Computed values

orthorhombic tridymite (SiO2) (C2221); PBE; volume: 15.7 Å³/atom; vs observed: volume 15.08 Å³/atom (diffraction)